Simulation summary

HSE03 gives Pb5S2Se2Te (I-4m2) a theoretical minimum vertical band gap of 0.765 eV. RPBE gives Y2ScGaN4 (No. 160) a theoretical minimum vertical band gap of 1.440 eV. PET-OMat-S (machine-learned potential) gives Tl2NiZrTe4 (No. 121) (remark: without LO-TO splitting) a highest-frequency Γ mode without LO–TO splitting of 216 1/cm. GGA-PBE predicts that ThCr2Si2-type BaNi2As2 (under uniaxial strain of +2% in the [001] direction, other dimensions fixed) has a Fermi-level density of states of 0.785 states/eV per atom, a strain energy Es of 1.648 meV per atom and a σ (uniaxial, tension positive) of 1.384 GPa. When Li3Sb (P63/mmc) at ambient pressure is measured, the volume is 19.88 Å³/atom (diffraction). MACE-MPA-0 (machine-learned potential) predicts that hexagonal Li3Sb (under 3 GPa pressure) has an average volume per atom of 18.1 Å3/atom. MACE-MPA-0 (machine-learned potential) predicts that BaSrHfTiO6 (Pmmm) (+0.75% uniaxial strain along [001]) has a strain energy Es of 0.597 meV per atom and a σ (uniaxial, tension positive) of 1.877 GPa. r²SCAN predicts that CaBaHf2O6 (No. 38) (lattice fixed to that of CaPbHf2O6) has a conduction-band effective mass of 0.58 m_0. WC predicts that a 2D slab of ZrSnSe4 (uniaxially strained by +1% along a shortest lattice vector, transverse dimensions unchanged) has a theoretical energy band gap of 0.00 eV. CHGNet 0.3.0 (machine-learned potential) predicts that In2Al2PAs3 (No. 160) (under biaxial strain of -2.4% in the (11-20) plane, other dimensions fixed) has a strain energy Es of 8.240 meV per atom and an average of the two in-plane principal stresses (tension taken as positive) of -2.786 GPa. GGA-PBE gives BaSrHf2O6 (P4/mmm) an average volume per atom of 14.7 Å3/atom. SevenNet-l3i5+D3(BJ) (machine-learned potential) predicts that GaAl2B3N6 (No. 8) has a shear modulus (VRH average) of 83.10 GPa, an isotropic Young's modulus in the Voigt–Reuss–Hill (VRH) scheme of 213.0 GPa, a ν_VRH of 0.281, a polycrystalline longitudinal elastic wave velocity vl of 8.504 km/s, a shear sound speed (polycrystalline) of 4.689 km/s and a ΘD (elastic) of 753.8 K. Experimentally, LiBiO3 (Pccn) has an optical gap of 1.8 eV (diffuse reflectance). GGA-PBEsol predicts that LiBiO3 (R3c) has a theoretical energy band gap of 0.81 eV. GGA-PBEsol gives Gd2O3 (No. 164) (lattice fixed to that of La2O3) a mean nearest-neighbour distance of 2.414 angstrom and an average distance from the Gd site to its 7 nearest neighbors of 2.506 angstrom. MACE-MPA-0 (machine-learned potential) gives Zr3GeO8 (No. 10) a lowest Γ-point phonon frequency excluding acoustic modes (imaginary reported as negative) of 49.97 1/cm. In the lab, ZnO (F-43m) shows a band gap of 3.27 eV (zinc blende). GW (G0W0@PBE) predicts that ZnO (No. 216) has a theoretical energy band gap of 1.74 eV. LAK predicts that Sn2NTe (No. 25) (remark: doubtful) has a mean carrier speed at the Fermi energy of 8.028 10⁵ m/s.